First-principles data

## tetragonal MnPtP (space group P4/nmm)
HSE06 hybrid DFT results
total magnetic moment per atom: 1.30 μB/atom

## CoIrNiAl (space group Pmmm)
GGA-PBEsol results
bulk modulus: 216 GPa

## SiGeC2 (space group P3m1), at 2 GPa
r2SCAN meta-GGA results
cell volume per atom: 11.0 Å³ per atom

## rhombohedral LuAlB<sub>2</sub>O<sub>6</sub> (space group R-3)
MACE-MPA-0 (machine-learned potential) results
C<sub>44</sub>: 74.74 GPa
ν<sub>VRH</sub>: 0.277
longitudinal wave speed c<sub>L</sub> in a polycrystal: 7.358 km/s
transverse elastic wave velocity in the polycrystal: 4.088 km/s
Debye temperature from elastic constants: 639.3 K

## RuIr2Si2 (space group P-3m1)
GGA-PBEsol results
lattice constant a: 3.968 Å
lattice parameter c: 5.091 Å
volumetric mass density: 12.96 g/cc
mean distance to the closest neighbouring atom: 2.410 Å

## monoclinic Li<sub>2</sub>TaO<sub>3</sub> (space group C2/m), Immm ordering
SCAN+rVV10 results
N(E) within ~0.4 eV of E<sub>F</sub>: 0.172 states/eV per atom

## cubic Sc<sub>2</sub>RuPt (space group Fm-3m)
GGA-PBEsol results
bulk modulus: 161 GPa

## orthorhombic Cu<sub>2</sub>CoI<sub>4</sub> (space group Fmm2)
TPSS results
remark: doubtful: it includes the strain energy of another functional's geometry
enthalpy of formation: -0.13 eV/atom

## monoclinic Pb<sub>2</sub>Mn<sub>2</sub>STe<sub>3</sub> (space group C2/m)
GGA-PBEsol results
remark: not the ground state
max. atomic spin moment m<sub>s</sub>: 4.109 Bohr magnetons

## WV2S2Se4 (space group Cm), on the lattice of WMo2S2Se4
r2SCAN+D3(BJ) results
mean distance to the closest neighbouring atom: 2.416 Å
V-site bond length averaged over the 6 nearest neighbours: 2.436 Å

## TaSSe, 2D sheet, uniaxial Δa/a<sub>0</sub> = +3%, with a the shortest lattice vector
PET-OMat-S (machine-learned potential) results
remark: without LO-TO splitting
top zone-centre optical mode: 353 cm-1

## monoclinic HfTi<sub>3</sub>Si<sub>2</sub>Ge<sub>2</sub> (space group Pm), ε_[001] = +1%, uniaxial
r2SCAN meta-GGA results
theoretical band gap: 0.00 eV

## HfGeO4 (space group C2/m)
SevenNet-0+D3(BJ) (machine-learned potential) results
remark: without LO-TO splitting
top zone-centre optical mode: 905 cm-1

## cubic LaCu<sub>3</sub>O<sub>4</sub> (space group Pm-3n), pressure: 4 GPa
HSE06 hybrid DFT results
N(E) within ~0.4 eV of E<sub>F</sub>: 0.302 states/eV per atom

## tetragonal Hf<sub>2</sub>Co<sub>2</sub>Cu (space group P4/mbm), same cell size and shape as Hf<sub>2</sub>Co<sub>2</sub>Au
PBEsol+SOC results
theoretical band gap: 0.00 eV

## orthorhombic aluminium niobate (space group P2<sub>1</sub>2<sub>1</sub>2), under biaxial strain of +1% in the (100) plane
HSE06 hybrid DFT results
theoretical direct band gap: 4.107 eV

## orthorhombic VNi<sub>2</sub>Si<sub>3</sub> (space group Fmmm)
GGA-PBEsol results
total magnetic moment per atom: 0.12 μB/atom

## rhombohedral zinc germanate, ε_[0001] = -1%, uniaxial
GGA-PBEsol results
strain energy per atom: 0.678 meV atom⁻¹
uniaxial stress (+ tensile, − compressive): -1.628 GPa

## Cs2Cu2HfSe4 (space group P2), C222 order with 100% unlike pairs
r2SCAN meta-GGA results
cell volume per atom: 28.7 Å³ per atom

## ramsdellite TiO2 (space group Pnma), +2% biaxial strain in the (100) plane
HSE06 hybrid DFT results
cell volume per atom: 11.6 Å³ per atom
observed: unstrained TiO2 (Pnma): volume 11.43 Å³/atom (diffraction)

## PbHg4S3Se2 (space group C2/m)
PET-OMAD-S (machine-learned potential) results
lowest q = 0 optical phonon frequency ν<sub>opt</sub> (minus sign if imaginary): -68.29 cm-1

## tetragonal Hf<sub>4</sub>Ru<sub>3</sub>Zn (space group P4/mmm), pressure: 4 GPa
HSE06 hybrid DFT results
cell volume per atom: 16.8 Å³ per atom

## AgCd2AlS4 (space group Aem2)
mTASK results
electron band mass: 0.27 m_e

## monoclinic Zr<sub>2</sub>V<sub>6</sub>SiGe<sub>3</sub> (space group C2)
MGGAC results
N(E) within ~0.4 eV of E<sub>F</sub>: 0.684 states/eV per atom
spin polarization near E<sub>F</sub>: 17.73 %
max. atomic spin moment m<sub>s</sub>: 1.371 Bohr magnetons

## tetragonal Au<sub>5</sub>Zn<sub>4</sub>Ge (space group P4/mmm)
vdW-DF-cx results
remark: doubtful: it includes the strain energy of another functional's geometry
enthalpy of formation: -0.17 eV/atom

## BaAgCl6 (space group R-3m)
r2SCAN-L results
N(E) within ~0.2 eV of E<sub>F</sub>: 0.378 states/eV per atom

## orthorhombic NbGeO<sub>4</sub> (space group Cmmm)
PET-OMat-S (machine-learned potential) results
cell volume per atom: 11.0 Å³ per atom

## orthorhombic YRuIr (space group Imma), under biaxial strain of -3.6% in the (001) plane
GGA-PBEsol results
cell volume per atom: 17.0 Å³ per atom

## tetragonal Co<sub>4</sub>Pt<sub>5</sub>Zn (space group P4/mmm)
DFT-LDA results
lowest q = 0 optical phonon frequency ν<sub>opt</sub> (minus sign if imaginary): 45.11 cm-1

## tetragonal B<sub>7</sub>NP<sub>6</sub> (space group I-4m2)
HSE12s results
theoretical direct band gap: 1.285 eV

## Hf4Co (space group Ibam)
GGA-PBEsol results
cell volume per atom: 19.2 Å³ per atom

## tetragonal Pd<sub>6</sub>SbTe<sub>2</sub> (space group I4mm), under biaxial strain of +0.5% in the (001) plane
HSE06 hybrid DFT results
theoretical band gap: 0.00 eV